[r2SCAN] La1 Rb1 S2 (R3̄m, #166), under biaxial strain of +2.4% in the (101̄0) plane (remark: without LO-TO splitting): highest-frequency Γ mode without LO–TO splitting = 238 cm-1
[SevenNet-0 (machine-learned potential)] Al2Ga2SiO8 (C2/m) (remark: without LO-TO splitting): highest-frequency Γ mode without LO–TO splitting = 837 cm-1
[PBE+D3(BJ)] NbSnS4 (P-3m1), on the lattice of TiSnS4 (remark: without LO-TO splitting): highest-frequency Γ mode without LO–TO splitting = 371 cm-1
[PET-OMat-S (machine-learned potential)] Fe2Rh3In (P-3m1) (remark: without LO-TO splitting): highest-frequency Γ mode without LO–TO splitting = 227 cm-1
[PBE] tetragonal ZrO₂ (remark: without LO-TO splitting): highest-frequency Γ mode without LO–TO splitting = 620 cm-1; vs measured: highest zone-centre phonon 648 cm⁻¹ (tetragonal, powder, Raman spectroscopy)
[MACE-MPA-0 (machine-learned potential)] MgIn2TiO6 (P4/mmm) (remark: without LO-TO splitting): highest-frequency Γ mode without LO–TO splitting = 749 cm-1
[PET-OMat-S (machine-learned potential)] Bi2 Sc3 V3 (Amm2, #38) (remark: without LO-TO splitting): highest-frequency Γ mode without LO–TO splitting = 255 cm-1
[PBEsol] P1 Sc1 (Fm3̄m, #225), at the lattice parameters of ScAs (remark: without LO-TO splitting): highest-frequency Γ mode without LO–TO splitting = 261 cm-1
[PBE] In2CN (R-3m) (remark: without LO-TO splitting): highest-frequency Γ mode without LO–TO splitting = 485 cm-1
[SevenNet-0 (machine-learned potential)] K1 O6 Sc1 Zr2 (Amm2, #38) (remark: without LO-TO splitting): highest-frequency Γ mode without LO–TO splitting = 772 cm-1
[PET-OMat-S (machine-learned potential)] Ca2 H1 P1 (P3m1, #156) (remark: without LO-TO splitting): highest-frequency Γ mode without LO–TO splitting = 872 cm-1
[MACE-MPA-0 (machine-learned potential)] Co5 Pd1 (P3̄m1, #164) (remark: without LO-TO splitting): highest-frequency Γ mode without LO–TO splitting = 245 cm-1
[PBEsol] B1 ZrN (remark: without LO-TO splitting): highest-frequency Γ mode without LO–TO splitting = 494 cm-1
[PBE] ordered Cs₀.₅Rb₀.₅Br (P3̄m1, #164) (remark: without LO-TO splitting): highest-frequency Γ mode without LO–TO splitting = 84 cm-1
[LDA] ordered In₀.₂₅Ga₀.₂₅Al₀.₅N (I4̄, #82), ε_[100] = +1.2%, uniaxial (remark: without LO-TO splitting): highest-frequency Γ mode without LO–TO splitting = 718 cm-1
[PET-MAD-S 1.6 (machine-learned potential)] F4 Rb1 Tl1 (P4/mbm, #127) (remark: without LO-TO splitting): highest-frequency Γ mode without LO–TO splitting = 528 cm-1
[PBEsol] ordered Sn₀.₂₅Si₀.₇₅ (Fmm2, #42), under biaxial strain of -0.75% in the (010) plane (remark: without LO-TO splitting): highest-frequency Γ mode without LO–TO splitting = 483 cm-1
[PBEsol] ordered In₀.₅Al₀.₅YN₂ (P4̄m2, #115) (remark: without LO-TO splitting): highest-frequency Γ mode without LO–TO splitting = 642 cm-1
[PET-OMAD-S (machine-learned potential)] Al1 B1 P1 Sb1 (R3m, #160), at the lattice parameters of GaBPSb (remark: without LO-TO splitting): highest-frequency Γ mode without LO–TO splitting = 686 cm-1
[r2SCAN] Mo1 N2 Ti1 (P6̄m2, #187) (remark: without LO-TO splitting): highest-frequency Γ mode without LO–TO splitting = 597 cm-1
[PBE] As1 Na1 Zn1 (P4/nmm, #129), under biaxial strain of +1.5% in the (001) plane (remark: without LO-TO splitting): highest-frequency Γ mode without LO–TO splitting = 212 cm-1
[MACE-MPA-0 (machine-learned potential)] Pb2ZrTiO6 (Pmm2), -1% biaxial strain in the (001) plane (remark: doubtful: it relaxed to a cell whose proportions differ from the given one's by over 8%; without LO-TO splitting): highest-frequency Γ mode without LO–TO splitting = 751 cm-1
[SevenNet-0 (machine-learned potential)] NaH6SeO6F (R3) (remark: without LO-TO splitting): highest-frequency Γ mode without LO–TO splitting = 3224 cm-1
[PET-MAD-S 1.6 (machine-learned potential)] As1 In3 P2 (C222, #21) (remark: without LO-TO splitting): highest-frequency Γ mode without LO–TO splitting = 316 cm-1